| compound | space group | functional | result | lab value |
|---|---|---|---|---|
| La₁₀OSe₁₄ | I4₁/acd | r2SCAN+D3 | lattice constant a 15.911 Å; lattice constant c 21.042 Å | a = 15.92, c = 21.065 Å (293 K, diffraction) |
| NaSb | P21/c | SCAN | lattice constant a 6.737 Å; lattice constant b 6.307 Å; lattice constant c 12.409 Å; cell angle β 117.32 degrees | a = 6.8, b = 6.34, c = 12.48 Å (experimental cell quoted from Crystal Structures 1, on the paper's own axes) |
| TlHgCl₃ | Pnma | r2SCAN+rVV10 | lattice constant a 8.911 Å; lattice constant b 4.275 Å; lattice constant c 14.072 Å | a = 9.16, b = 4.355, c = 14.04 Å (powder X-ray diffraction, on the paper's own axes) |
| MnIrSn | F-43m | PBE0 | lattice constant a 6.168 Å | a = 6.182 Å (diffraction) |
| lithium fluoride (LiF) | Fm3̄m | BLYP | lattice constant a 4.083 Å | a = 4.01 Å |
| beta-plumbous fluoride | - | DFT (PBEsol) | lattice constant a 5.899 Å | a = 5.93 Å (β, fluorite, 298 K) |
| wurtzite indium mononitride | P6₃mc | B3LYP | lattice constant a 3.575 Å; lattice constant c 5.779 Å | a = 3.545, c = 5.703 Å (wurtzite, 298 K) |
| strontianite (SrCO3) | Pnma | RPBE | lattice constant a 6.341 Å; lattice constant b 5.224 Å; lattice constant c 8.580 Å | a = 6.023 Å (powder X-ray diffraction, on the paper's own axes) |
| 1T-chromium ditelluride | - | vdW-DF2 | lattice constant a 3.993 Å; lattice constant c 6.487 Å | a = 3.782, c = 6.02 Å (single crystal, 120 K, single-crystal X-ray diffraction) |
| monoclinic thallium gallium selenide | - | r2SCAN+rVV10 | lattice constant a 10.753 Å; lattice constant b 10.746 Å; lattice constant c 15.628 Å; cell angle β 100.84 degrees | a = 10.772, b = 10.771, c = 15.636 Å (monoclinic layered, literature crystal structure, on the paper's own axes) |
| RhSn₂ | I4/mcm | BEEF-vdW | lattice constant a 6.536 Å; lattice constant c 5.798 Å | a = 6.411, c = 5.654 Å (CuAl2 type) |
| Rb₂AgVS₄ | Fddd | revTPSS | lattice constant a 5.770 Å; lattice constant b 13.605 Å; lattice constant c 23.596 Å | a = 5.82, b = 13.359, c = 23.184 Å (diffraction, on the paper's own axes) |
| B20 cobalt monosilicide | P2₁3 | DFT (PBEsol) | lattice constant a 4.387 Å | a = 4.447 Å (FeSi type (B20), X-ray diffraction) |
| uranium trisilicide (USi₃) | Pm3̄m | revTPSS | lattice constant a 3.976 Å | a = 4.035 Å (Cu3Au type) |
| Cs2SO4 | Pnma | DFT (r2SCAN) | lattice constant a 8.279 Å; lattice constant b 6.259 Å; lattice constant c 10.961 Å | a = 6.26 Å (oP28, on the paper's own axes) |
| SrMn₂As₂ | P3̄m1 | vdW-DF2 | lattice constant a 4.359 Å; lattice constant c 7.409 Å | a = 4.296, c = 7.3 Å (trigonal CaAl2Si2-type, 300 K, hexagonal setting, powder XRD Rietveld) |
| InF3 | R-3c | MS2 | lattice constant a 5.382 Å; lattice constant c 14.479 Å | a = 5.419, c = 14.43 Å (VF3 type) |
| K₄Ge(P₂S₆)₂ | C2/c | HSEsol | lattice constant a 12.169 Å; lattice constant b 7.903 Å; lattice constant c 23.167 Å; cell angle β 100.48 degrees | - |
| YbIn3 | Pm-3m | B3LYP | lattice constant a 4.799 Å | a = 4.616 Å (ordered Cu3Au type) |
| orthorhombic germanium(II) sulfide | Pnma | rVV10 | lattice constant a 10.762 Å; lattice constant b 3.726 Å; lattice constant c 4.412 Å | a = 10.47, b = 3.641, c = 4.297 Å (diffraction, on the paper's own axes) |
| CaC2-type barium dioxide | - | r2SCANh | lattice constant a 3.803 Å; lattice constant c 6.842 Å | a = 3.811, c = 6.822 Å (diffraction) |
| A15 vanadium-gallium | Pm3̄n | r2SCAN+D4 | lattice constant a 4.800 Å | a = 4.818 Å |
| cubic GeTe | Fm-3m | r2SCAN0 | lattice constant a 5.950 Å | a = 6.01 Å (β, rock-salt, high-temperature phase, stable above 630-700 K) |
| C16 copper dialuminide | - | B3LYP | lattice constant a 6.153 Å; lattice constant c 4.817 Å | a = 6.06, c = 4.87 Å (θ) |